Simulation summary

We ran MACE-MPA-0 (machine-learned potential) on Cu₂GaAlO₄ (P3̄m1) (+1.2% (101̄0) biaxial strain) and found that its E_strained − E_unstrained is 3.434 meV per atom and its mean in-plane stress σ_∥ (positive = tensile) is 4.124 GPa.
We ran PET-OMat-S (machine-learned potential) on stannite Cu₂ZnGeTe₄ (under uniaxial strain of +3% in the [001] direction, other dimensions fixed) and found that its E_strained − E_unstrained is 4.978 meV per atom and its tension-positive uniaxial stress is 1.875 GPa.
We ran TPSS on Ga₃Al₂PAs₄ (R3m) (under uniaxial strain of +2% in the [0001] direction, other dimensions fixed) and found that its calculated smallest valence-to-conduction band gap at the same k-point is 0.845 eV.
We ran rVV10 on PdTe2 (Pbca) (remark: doubtful: differences from other cells or methods may come from unequal k-meshes, smearings or other settings) and found that its K_0 is 71 GPa. In the lab, PdTe2 (trigonal CdI2 type, P-3m1) shows a bulk modulus of 102 GPa (high-pressure X-ray diffraction).